First-principles data

Hf6NiGe2 (P-62m) by r²SCAN -> theoretical density 12.42 g cm⁻³, average nearest-neighbor distance 2.732 Å, unit-cell parameter a 7.478 Å, unit-cell parameter c 3.519 Å, average Ge-site bond length (9 nearest neighbors) 2.866 Å
monoclinic As3Cd3S2Sc3Se (Cm, monoclinic) by LDA (remark: doubtful) -> reciprocal of the direction-averaged inverse hole effective mass 1.538 m₀
KLa2FeO6 (R-3) by GGA-PBEsol -> mean atomic volume 13.9 Å³ per atom
Mg2SSe (P-4m2), -2.4% uniaxial strain along [001] by TASK -> calculated electronic band gap 5.01 eV
NaLi3B2F10 (C2/m), +0.5% biaxial strain in the (001) plane by HSE -> strain along the (001) plane normal -0.370 %
MgCdZn2S4 (P-42m), +1% biaxial strain in the (001) plane by HSE -> mean atomic volume 22.1 Å³ per atom
ScPt2Ga4 (R-3m) by r²SCAN -> phonon-limited in-plane resistivity ρab at room temperature 14.97 uOhm cm, c-axis resistivity due to electron-phonon scattering at room temperature 21.17 uOhm cm, electron-phonon coupling parameter 0.276, average distance an electron travels between collisions at room temperature 12.74 nm
tetragonal As3BGa2 (I-4m2, tetragonal) by GGA-PBEsol -> mean atomic volume 19.4 Å³ per atom
tetragonal CoSiTi (P4/nmm, tetragonal), at 10 GPa by SevenNet-l3i5 (machine-learned potential) (remark: without LO-TO splitting) -> highest phonon wavenumber at q = 0 (without LO–TO splitting) 422 cm⁻¹
orthorhombic Fe5Hf (Cmmm, orthorhombic) by SevenNet-0 (machine-learned potential) (remark: doubtful: it relaxed to a cell whose proportions differ from the given one's by over 8%; without LO-TO splitting) -> highest phonon wavenumber at q = 0 (without LO–TO splitting) 230 cm⁻¹
tetragonal AlAs2B (P-4m2, tetragonal), -1% biaxial strain in the (100) plane by PET-OMAD-S (machine-learned potential) -> isotropic average of the lattice thermal conductivity tensor at room temperature 36.24 W m-1 K-1, phonon thermal conductivity perpendicular to the c-axis at room temperature 45.12 W m-1 K-1, lattice thermal conductivity κL along c at room temperature 18.49 W m-1 K-1, average lattice thermal conductivity of the isotopically pure crystal at room temperature 36.98 W m-1 K-1
BaNiCu (P-6m2), on the lattice of BaNiZn by r²SCAN -> directionally averaged resistivity–mean free path product 18.35 10⁻¹⁶ Ω m², resistivity–mean free path product in the basal plane 14.18 10⁻¹⁶ Ω m², ρλ along the c-axis 44.69 10⁻¹⁶ Ω m²
orthorhombic CaO4Zn3 (Amm2, orthorhombic) by rigid-ion Morse (force field) -> mean atomic volume 13.8 Å³ per atom
defect chalcopyrite zinc aluminum selenide by MS1 -> mean atomic volume 24.6 Å³ per atom; vs experimental value: volume 23.58 Å³/atom (diffraction)
monoclinic CdHgMg2Te6Zn2 (P2, monoclinic) by LDA (remark: doubtful: the cell isn't fully relaxed) -> formation energy from the elements -0.39 eV per atom
chalcopyrite MgP2Sn, +1.2% uniaxial strain along [110] by HLE16 -> calculated electronic band gap 1.71 eV
triclinic Al4GaN4P (P1, triclinic) by r²SCAN+D3(BJ) -> orientationally averaged electronic relative permittivity εr,∞ 5.508, static refractive index n(0) averaged over directions 2.347
tetragonal Cu2HfSi2 (I4/mmm, tetragonal) by GGA-PBEsol -> mean atomic volume 13.9 Å³ per atom
orthorhombic Ge2Si3Sn (Imm2, orthorhombic) by LDA -> mean atomic volume 22.3 Å³ per atom
tetragonal GaSc2 (I4/mmm, tetragonal) by LDA -> formation energy from the elements -0.46 eV per atom
trigonal InN2Sc (P3m1, trigonal), at 4 GPa by r²SCAN -> lowest zone-center optical phonon frequency (negative if imaginary) 128.1 cm⁻¹, isotropic average of the lattice thermal conductivity tensor at room temperature 63.30 W m-1 K-1, phonon thermal conductivity perpendicular to the c-axis at room temperature 70.66 W m-1 K-1, lattice thermal conductivity κL along c at room temperature 48.58 W m-1 K-1, average lattice thermal conductivity of the isotopically pure crystal at room temperature 63.60 W m-1 K-1
CaRu2Al3 (P4/mmm) by TM -> electronic DOS in a window of about ±0.2 eV centered on the Fermi energy 0.557 states/eV per atom
monoclinic Al3Cd3O2SSb3 (Cm, monoclinic) by LDA (remark: doubtful: it includes the strain energy of another functional's geometry) -> formation energy from the elements -0.66 eV per atom
tetragonal Li2Rb2SSe (P4mm, tetragonal) by CAM-B3LYP -> calculated Eg^dir 6.325 eV